Calculated properties

WMoP2Br2 (space group #187), pressure: 0.5 GPa | r2SCAN+rVV10 | density of states N(E) averaged over approximately EF ± 0.2 eV: 0.994 states/eV per atom
NaAlSi (space group P4/nmm), +0.5% biaxial strain in the (110) plane | PET-OMat-S (machine-learned potential) | volume per atom: 21 Å³/atom [measured: unstrained NaAlSi (P4/nmm): volume 21.03 Å³/atom (diffraction)]
SnGe3S2Se2, 2D sheet | HSE06 hybrid DFT | computed smallest valence-to-conduction band gap at the same k-point: 1.852 eV
InAl2P2As (space group #44) | DFT (PBEsol) | volume per atom: 23 Å³/atom